## zincblende AlAs, biaxial ε_∥ = +1.5%, (001) plane
r2SCAN meta-GGA results
mean atomic volume: 23.2 Å^3/atom
experiment: unstrained AlAs (F-43m): volume 22.67 Å³/atom (diffraction)

## Sr8CoIrAu2 [I4/mmm]
HSEsol results
net spin moment: 0.15 μB/atom

## AlMgSiN3 [No. 4]
MS-B86bl results
E_form: -1.18 eV per atom

## In2K2As2O [No. 12]
DFT (PBEsol) results
remark: doubtful
m_h* (harmonic average over directions): 0.583 m0

## magnesium mercury selenide MgHgSe2 [No. 122]
PET-OMat-S (machine-learned potential) results
E_form: -0.71 eV per atom

## V2CuAl intermetallic [No. 123]
DFT-LDA results
mean atomic volume: 12.5 Å^3/atom

## yttrium scandium oxide YSc3O8 [No. 8], +1.6% (010) biaxial strain, out-of-plane dimension fixed
SevenNet-l3i5 (machine-learned potential) results
E_strained − E_unstrained: 6.135 meV/atom
average in-plane stress (tensile positive): 5.215 GPa

## ScInAl2N4 [R-3m], at 2.5 GPa
SOGGA results
mean atomic volume: 9.9 Å^3/atom

## In4AuCu intermetallic [No. 97]
r2SCAN meta-GGA results
lowest zone-centre optic mode frequency (negative when imaginary): 53.23 cm^-1

## Rh2Ir intermetallic [No. 71]
r²SCAN+rVV10 results
remark: doubtful: it includes the strain energy of another functional's geometry
E_form: -0.03 eV per atom

## InAl2NP2 [P3m1], at 8 GPa
rSCAN results
mean atomic volume: 17.3 Å^3/atom

## SnPbGe2Te6 [P312]
LAK results
remark: doubtful: it includes the strain energy of another functional's geometry
E_form: -0.13 eV per atom